First-principles data

Compound; Space group; Case; Method; Result; observed
PbCdSeTe; R3m, rhombohedral; -; PET-OMat-S (machine-learned potential); lowest optical phonon frequency at Γ (imaginary shown as negative) 43.61 cm^-1; -
Na₄HgSb₂; R3̄m, rhombohedral; -; PBEsol; lowest optical phonon frequency at Γ (imaginary shown as negative) -25.28 cm^-1; -
CoPdF₄; Cmmm, orthorhombic; -; SevenNet-0 (machine-learned potential); lowest optical phonon frequency at Γ (imaginary shown as negative) 67.99 cm^-1; -
argutite (germania); -; +0.5% equibiaxial strain in (001); PBEsol; "lowest optical phonon frequency at Γ (imaginary shown as negative) 151.9 cm^-1; average ε∞ 4.424; direction-averaged n(0) 2.103"; "unstrained GeO2 (P42/mnm): electronic permittivity 4.1 (in the basal plane); unstrained GeO2 (crystalline, 6-coordinated Ge, P42/mnm): refractive index 2.016 (at 589 nm, mean over crystal directions if anisotropic)"
ScGa2AlS6; R3; -; LDA; lowest optical phonon frequency at Γ (imaginary shown as negative) 92.35 cm^-1; -
Cd2HgS3; Imm2; -; Stillinger-Weber (force field); lowest optical phonon frequency at Γ (imaginary shown as negative) 85.81 cm^-1; -
SnSi₂Ge₃; Imm2, orthorhombic; -0.5% uniaxial deformation along [001]; PBEsol; lowest optical phonon frequency at Γ (imaginary shown as negative) 61.40 cm^-1; -
LiSrGaP2; I-4m2; -; PBEsol; lowest optical phonon frequency at Γ (imaginary shown as negative) 82.98 cm^-1; -
LaNi₂BiSi; I4mm, tetragonal; -; PET-OMat-S (machine-learned potential); lowest optical phonon frequency at Γ (imaginary shown as negative) -35.42 cm^-1; -
Sc₅In₂N₇; C2/m, monoclinic; C2/m-type order, 38% pairs of dissimilar atoms; PET-OMat-S (machine-learned potential); lowest optical phonon frequency at Γ (imaginary shown as negative) 108.3 cm^-1; -
InGaSSe; -; 2D sheet, -1.5% equibiaxial in-plane strain; PET-OMat-S+D3(BJ) (machine-learned potential); lowest optical phonon frequency at Γ (imaginary shown as negative) 51.26 cm^-1; -
Ge₂SSe₃; C2, monoclinic; +1.6% uniaxial deformation along [001]; PBE; "lowest optical phonon frequency at Γ (imaginary shown as negative) 48.75 cm^-1; average ε∞ 6.652; direction-averaged n(0) 2.579"; -